Calculated properties

When Au3Hf2Mg (P4/mmm) (at 7.5 GPa) is calculated with r²SCAN, the lattice constant a is 3.099 Å, the lattice constant c is 11.03 Å, the density is 15.25 g/cm³, the mean distance to the nearest neighbour is 2.838 Å, the shortest distance from Au to its first shell of neighbours is 2.776 Å and the longest distance from Au to its first shell of neighbours is 3.099 Å.
When SnSrTeO6 (P312) is calculated with r²SCAN, the lattice constant a is 5.319 Å, the lattice constant c is 5.366 Å, the density is 5.430 g/cm³ and the mean distance to the nearest neighbour is 2.020 Å.
We ran r²SCAN on NbZrSb (I4/mmm) and found that its lattice constant a is 4.119 Å, its lattice constant c is 15.00 Å, its density is 7.986 g/cm³, its mean distance to the nearest neighbour is 2.924 Å, its shortest distance from Sb to its first shell of neighbours is 2.925 Å and its longest distance from Sb to its first shell of neighbours is 2.941 Å.
When HgAgNaGeSSe3 (P1) (+2% biaxial strain in the (010) plane) is calculated with HSE, the lattice constant a is 5.905 Å, the lattice constant b is 5.706 Å, the lattice constant c is 7.658 Å, the density is 5.138 g/cm³, the mean distance to the nearest neighbour is 2.441 Å and the shortest distance from S to its first shell of neighbours is 2.231 Å.
When hcp Ti (+1% uniaxial strain along [0001]) is calculated with GGA-PBEsol, the lattice constant a is 2.893 Å, the lattice constant c is 4.632 Å, the density is 4.734 g/cm³, the mean distance to the nearest neighbour is 2.855 Å, the shortest distance from Ti to its first shell of neighbours is 2.855 Å and the longest distance from Ti to its first shell of neighbours is 2.893 Å. In the lab, unstrained Ti (P63/mmc) shows a = 2.95, c = 4.683 Å (293 K). In the lab, unstrained Ti (hexagonal, P63/mmc) shows a density of 4508 kg/m³, or 4.508 g/cm³.
When CsCl-type AgMg is calculated with r²SCAN, the lattice constant a is 3.299 Å, the density is 6.112 g/cm³, the mean distance to the nearest neighbour is 2.857 Å and the mean distance from Ag to its 8 nearest neighbours is 2.857 Å. As measured, it has a = 3.287 Å (CsCl type (B2)) and a density of 6.111 g/cm³ (beta', single crystal, 77 K).
When wurtzite ZnSe is calculated with r²SCAN, the lattice constant a is 3.999 Å, the lattice constant c is 6.571 Å, the density is 5.267 g/cm³, the mean distance to the nearest neighbour is 2.453 Å and the mean distance from Zn to its 4 nearest neighbours is 2.454 Å. When it is measured, a = 4.01, c = 6.54 Å (wurtzite) and the density is 5.28 g/cm³ (wurtzite).
We ran r²SCAN on Al2PtHf6 (P-62m) (at 6 GPa) and found that its lattice constant a is 7.813 Å, its lattice constant c is 3.285 Å, its density is 12.62 g/cm³, its mean distance to the nearest neighbour is 2.795 Å, its shortest distance from Pt to its first shell of neighbours is 2.669 Å and its longest distance from Pt to its first shell of neighbours is 2.669 Å. When Al2PtHf6 (P-62m) at ambient pressure is measured, a = 7.905, c = 3.344 Å (polycrystal, X-ray powder diffraction).
When AgYBaTe3 (Cmcm) is calculated with r²SCAN, the lattice constant a is 4.531 Å, the lattice constant b is 15.11 Å, the lattice constant c is 11.50 Å, the density is 6.048 g/cm³ and the mean distance to the nearest neighbour is 2.966 Å. In the lab, it shows a = 4.477, b = 14.856, c = 11.336 Å (diffraction, on the paper's own axes).
When AuNa4IBrCl (P2/m) (+1.6% uniaxial strain along [001]) is calculated with r²SCAN, the lattice constant a is 7.246 Å, the lattice constant b is 4.216 Å, the lattice constant c is 7.574 Å, the density is 4.043 g/cm³, the mean distance to the nearest neighbour is 2.944 Å and the shortest distance from Au to its first shell of neighbours is 3.033 Å.
We ran r²SCAN on VBiO5 (C2/c) and found that its lattice constant a is 7.248 Å, its lattice constant b is 8.917 Å, its lattice constant c is 7.473 Å, its density is 5.136 g/cm³, its mean distance to the nearest neighbour is 1.803 Å and its β of the conventional cell is 114.5 °.
We ran r²SCAN on α-PbO2-type SnO2 and found that its lattice constant a is 4.732 Å, its lattice constant b is 5.744 Å, its lattice constant c is 5.238 Å, its density is 7.031 g/cm³, its mean distance to the nearest neighbour is 2.035 Å and its shortest distance from Sn to its first shell of neighbours is 2.035 Å. In the lab, SnO2 (Pbcn) shows a = 4.714, b = 5.727, c = 5.214 Å (powder, X-ray diffraction, on the paper's own axes). In the lab, SnO2 (tetragonal, P42/mnm) shows a density of 6950 kg/m³ (293 K).
We ran r²SCAN on ordered AlSb0.75As0.25 (R-3m) (at 6 GPa) and found that its lattice constant a is 3.808 Å, its lattice constant c is 39.32 Å, its density is 5.530 g/cm³, its mean distance to the nearest neighbour is 2.706 Å, its shortest distance from Al to its first shell of neighbours is 2.609 Å and its longest distance from Al to its first shell of neighbours is 2.822 Å.
When Ag2SiS3 (Cc) (-1% uniaxial strain along [010]) is calculated with r²SCAN, the lattice constant a is 6.642 Å, the lattice constant b is 12.22 Å, the lattice constant c is 6.458 Å, the density is 4.450 g/cm³, the mean distance to the nearest neighbour is 2.243 Å and the shortest distance from Ag to its first shell of neighbours is 2.507 Å. In experiments on unstrained Ag2SiS3 (monoclinic, P21/c), the density is 4.3988 g/cm³ (calculated from X-ray cell).
We ran r²SCAN on Cu2AgSbTe4 (I-42m) (at 2 GPa) and found that its lattice constant a is 6.145 Å, its lattice constant c is 12.07 Å, its density is 6.320 g/cm³, its mean distance to the nearest neighbour is 2.593 Å, its shortest distance from Te to its first shell of neighbours is 2.535 Å and its longest distance from Te to its first shell of neighbours is 2.792 Å.
We ran r²SCAN on ZnGa4P4S (R3m) (+1.5% biaxial strain in the (11-20) plane) and found that its lattice constant a is 3.884 Å, its lattice constant c is 47.89 Å, its density is 4.029 g/cm³, its mean distance to the nearest neighbour is 2.352 Å, its shortest distance from S to its first shell of neighbours is 2.337 Å and its longest distance from S to its first shell of neighbours is 2.420 Å.
When InCu2 (Cmcm) (at 2 GPa) is calculated with r²SCAN, the lattice constant a is 8.728 Å, the lattice constant b is 4.681 Å, the lattice constant c is 4.307 Å, the density is 9.132 g/cm³, the mean distance to the nearest neighbour is 2.572 Å and the shortest distance from In to its first shell of neighbours is 2.680 Å.
We ran r²SCAN on wurtzite ZnTe (P6_3mc) (at 1 GPa) and found that its lattice constant a is 4.285 Å, its lattice constant c is 7.052 Å, its density is 5.715 g/cm³, its mean distance to the nearest neighbour is 2.630 Å, its shortest distance from Zn to its first shell of neighbours is 2.630 Å and its longest distance from Zn to its first shell of neighbours is 2.635 Å. Measurements on ZnTe (wurtzite, P63mc) at ambient pressure find a = 4.31, c = 7.09 Å (298 K). Measurements on ZnTe (zincblende, F-43m) at ambient pressure find a density of 5.6 g/cm³ (300 K).
We ran r²SCAN on InZn3ScO6 (R3m) and found that its lattice constant a is 3.357 Å, its lattice constant c is 41.91 Å, its density is 5.505 g/cm³, its mean distance to the nearest neighbour is 1.989 Å, its shortest distance from O to its first shell of neighbours is 1.938 Å and its longest distance from O to its first shell of neighbours is 2.200 Å.
We ran r²SCAN on InAgCa2 (P4/mmm) and found that its lattice constant a is 5.361 Å, its lattice constant c is 3.726 Å, its density is 4.697 g/cm³ and its mean distance to the nearest neighbour is 3.264 Å.
When SnSe2O6 (P2_1/c) (+1.2% biaxial strain in the (100) plane) is calculated with HSE, the lattice constant a is 4.860 Å, the lattice constant b is 8.682 Å, the lattice constant c is 7.277 Å, the density is 4.405 g/cm³, the mean distance to the nearest neighbour is 1.733 Å and the shortest distance from O to its first shell of neighbours is 1.687 Å. Experiment gives SnSe2O6 (P21/c) a = 4.784, b = 8.529, c = 6.943 Å (single crystal, single-crystal X-ray diffraction, on the paper's own axes). Experiment gives unstrained SnSe2O6 (β, monoclinic, P21/c) a density of 4.68 g/cm³ (single crystal, calculated from X-ray cell).
We ran r2SCAN+rVV10 on NbZrHfTe6 (P3m1) (+0.8% biaxial strain in the (0001) plane) and found that its lattice constant a is 3.913 Å, its lattice constant c is 20.21 Å, its density is 6.991 g/cm³, its mean distance to the nearest neighbour is 2.868 Å, its shortest distance from Zr to its first shell of neighbours is 2.891 Å and its longest distance from Zr to its first shell of neighbours is 2.892 Å.
We ran r²SCAN on CuPdPtHf (I-4m2) (+2.4% biaxial strain in the (001) plane) and found that its lattice constant a is 4.082 Å, its lattice constant c is 7.518 Å, its density is 14.41 g/cm³, its mean distance to the nearest neighbour is 2.774 Å, its shortest distance from Pt to its first shell of neighbours is 2.774 Å and its longest distance from Pt to its first shell of neighbours is 2.886 Å.
We ran r²SCAN on AlB4P3As2 (R3m) (at 3 GPa) and found that its lattice constant a is 3.369 Å, its lattice constant c is 42.14 Å, its density is 3.765 g/cm³, its mean distance to the nearest neighbour is 2.009 Å, its shortest distance from P to its first shell of neighbours is 1.944 Å and its longest distance from P to its first shell of neighbours is 2.039 Å.
We ran GGA-PBEsol on MgZnO2 (P-6m2) and found that its lattice constant a is 3.475 Å, its lattice constant c is 4.281 Å, its density is 4.513 g/cm³, its mean distance to the nearest neighbour is 2.006 Å, its shortest distance from O to its first shell of neighbours is 2.006 Å and its longest distance from O to its first shell of neighbours is 2.141 Å.
We ran HSE on Ag2GeS3 (Cc) (-0.5% biaxial strain in the (010) plane) and found that its lattice constant a is 6.772 Å, its lattice constant b is 12.46 Å, its lattice constant c is 6.620 Å, its density is 4.743 g/cm³, its mean distance to the nearest neighbour is 2.310 Å and its shortest distance from Ge to its first shell of neighbours is 2.168 Å. Experiment gives unstrained Ag2GeS3 (orthorhombic, Cmc21) a density of 4.82 g/cm³ (experimental).
We ran r2SCAN+D3(BJ) on ordered Bi2Te0.5Se2.5 (Cm) and found that its lattice constant a is 20.04 Å, its lattice constant b is 4.181 Å, its lattice constant c is 7.237 Å, its density is 7.497 g/cm³, its mean distance to the nearest neighbour is 2.911 Å and its β of the conventional cell is 96.99 °.
We ran r²SCAN on In4NPAs2 (R3m) (-2% uniaxial strain along [1-100]) and found that its lattice constant a is 4.038 Å, its lattice constant c is 40.52 Å, its density is 5.614 g/cm³, its mean distance to the nearest neighbour is 2.428 Å, its shortest distance from P to its first shell of neighbours is 2.512 Å and its longest distance from P to its first shell of neighbours is 2.562 Å.
We ran r²SCAN on TiTaC2 (P-3m1) and found that its lattice constant a is 3.115 Å, its lattice constant c is 15.21 Å, its density is 9.850 g/cm³ and its mean distance to the nearest neighbour is 2.193 Å.
When dreyerite (VBiO4) is calculated with HSE, the lattice constant a is 7.310 Å, the lattice constant c is 6.410 Å, the density is 6.281 g/cm³, the mean distance to the nearest neighbour is 1.817 Å, the shortest distance from V to its first shell of neighbours is 1.701 Å and the longest distance from V to its first shell of neighbours is 1.701 Å. In the lab, it shows a = 7.303, c = 6.458 Å (dreyerite, zircon type) and a density of 6.25 g/cm³ (dreyerite, X-ray).
When NiAs-type SnIr (at 1.5 GPa) is calculated with r²SCAN, the lattice constant a is 3.978 Å, the lattice constant c is 5.619 Å, the density is 13.41 g/cm³, the mean distance to the nearest neighbour is 2.692 Å, the shortest distance from Sn to its first shell of neighbours is 2.692 Å and the longest distance from Sn to its first shell of neighbours is 2.692 Å. As measured, SnIr (NiAs type, P63/mmc) at ambient pressure has a = 3.988, c = 5.567 Å.
When AlAsSiSe (P3m1) is calculated with HSE06+D3, the lattice constant a is 3.705 Å, the lattice constant c is 8.153 Å, the density is 3.579 g/cm³, the mean distance to the nearest neighbour is 2.406 Å and the mean distance from Se to its 3 nearest neighbours is 2.420 Å.